K₂Se₅ (space group C2/m, No. 12) by MGGAC → electron effective mass 0.65 electron masses
FeCo₄Pt₆Zn (space group Pmm2, No. 25) by vdW-DF2 → magnetic moment 0.9 μB per atom
MnPd₄ (space group P1̄, No. 2), +0.5% uniaxial deformation along [010] by PET-OMat-S (machine-learned potential) → energy relative to the unstrained cell 0.145 meV/atom, uniaxial stress, positive in tension 0.614 GPa
Mg₂Cu (space group P3̄m1, No. 164) by LDA → formation energy 0.2 eV per atom; vs experiment: Mg2Cu (Fddd): formation enthalpy = -28.65 kJ/mol (calorimetry)